Task: estimate the WC result for Ag₂PdY₃ (P3̄m1) (same cell size and shape as Y₃PdZn₂).
Answer: density of states within about 0.2 eV of the Fermi level 0.673 states/eV per atom

Task: estimate the hybrid DFT (HSE06) result for Ge3Se (Cmcm).
Answer: density of states within about 0.2 eV of the Fermi level 0.368 states/eV per atom

Q: What does DFT (PBEsol) give for Mo₂CSi (Pmn2₁)?
A: The density of states within about 0.2 eV of the Fermi level is 0.587 states/eV per atom, the shear modulus (Hill average) is 120.1 GPa, the Young's modulus (Hill average) is 308.0 GPa, the Poisson's ratio (Hill average) is 0.282, the longitudinal speed of sound in a polycrystal is 7.202 km/s and the transverse speed of sound in a polycrystal is 3.969 km/s.

Q: What does optB86b-vdW give for Hf2WN (Immm)?
A: The density of states within about 0.2 eV of the Fermi level is 0.581 states/eV per atom and the mean Fermi velocity is 3.217 10⁵ m/s.

Q: What does hybrid DFT (HSE06) give for Mg2PdAl (P63/mmc)?
A: The density of states within about 0.2 eV of the Fermi level is 0.248 states/eV per atom.

Q: What does HSE12 give for AgZnTa (P4/nmm) (same cell size and shape as TaAuAg)?
A: The density of states within about 0.2 eV of the Fermi level is 0.417 states/eV per atom.

Q: What does rev-vdW-DF2 give for ordered Hf₁.₅Ti₀.₅Sn (Fmm2)?
A: The density of states within about 0.2 eV of the Fermi level is 0.437 states/eV per atom.

Task: estimate the DFT (PBEsol) result for fluorite-type CoSi₂.
Answer: density of states within about 0.2 eV of the Fermi level 0.343 states/eV per atom and mean Fermi velocity 7.513 10⁵ m/s

Task: estimate the DFT (PBEsol) result for NiSi₂ (Fm3̄m) (biaxially strained by +2.4% in the (111) plane).
Answer: density of states within about 0.2 eV of the Fermi level 0.315 states/eV per atom, mean Fermi velocity 6.502 10⁵ m/s, Drude plasma energy (mean over directions) 5.728 eV, Drude plasma energy (in the basal plane) 5.885 eV, Drude plasma energy (along c) 5.401 eV and resistivity times mean free path, ρλ (mean over directions) 12.04 10⁻¹⁶ Ω m²
In experiments on unstrained NiSi2 (Fm-3m), the plasma energy is 4.6 eV (Drude fit to optical constants). In experiments on unstrained NiSi2 (Fm-3m), the plasma energy is 4.6 eV.

Q: What does r2SCAN+rVV10 give for CoTi₃ (Immm) (+1.5% shear, axes [100] and [001])?
A: The density of states within about 0.2 eV of the Fermi level is 1.076 states/eV per atom, the mean Fermi velocity is 2.572 10⁵ m/s, the energy relative to the unstrained cell is 0.707 meV/atom and the shear stress is 1.028 GPa.

Task: estimate the revTPSS result for Ru₂CaSiP (I4mm).
Answer: density of states within about 0.2 eV of the Fermi level 0.535 states/eV per atom

Task: estimate the DFT (r2SCAN) result for SnNiIn (F4̄3m).
Answer: density of states within about 0.2 eV of the Fermi level 0.343 states/eV per atom, mean Fermi velocity 9.975 10⁵ m/s, Drude plasma energy (mean over directions) 6.915 eV and resistivity times mean free path, ρλ (mean over directions) 10.84 10⁻¹⁶ Ω m²

Task: estimate the DFT (r2SCAN) result for CuNiBa (P6̄m2).
Answer: density of states within about 0.2 eV of the Fermi level 0.602 states/eV per atom, mean Fermi velocity 4.056 10⁵ m/s, Drude plasma energy (mean over directions) 3.651 eV, Drude plasma energy (in the basal plane) 4.055 eV, Drude plasma energy (along c) 2.668 eV and resistivity times mean free path, ρλ (mean over directions) 17.57 10⁻¹⁶ Ω m²

Task: estimate the DFT (r2SCAN) result for Zr2Nb2CN (P3m1) (on the lattice of Ta2Nb2CN).
Answer: density of states within about 0.2 eV of the Fermi level 0.513 states/eV per atom

Q: What does hybrid DFT (HSE06) give for Bi₂TiZr₃Sb₂ (P3m1)?
A: The density of states within about 0.2 eV of the Fermi level is 0.320 states/eV per atom, the shear modulus (Hill average) is 47.49 GPa, the Young's modulus (Hill average) is 122.4 GPa, the elastic constant C11 is 132.0 GPa, the elastic constant C12 is 72.43 GPa and the elastic constant C13 is 79.62 GPa.

Task: estimate the HSEsol result for Mo2W7 (P-3m1) (on the lattice of Ti2W7).
Answer: density of states within about 0.2 eV of the Fermi level 0.304 states/eV per atom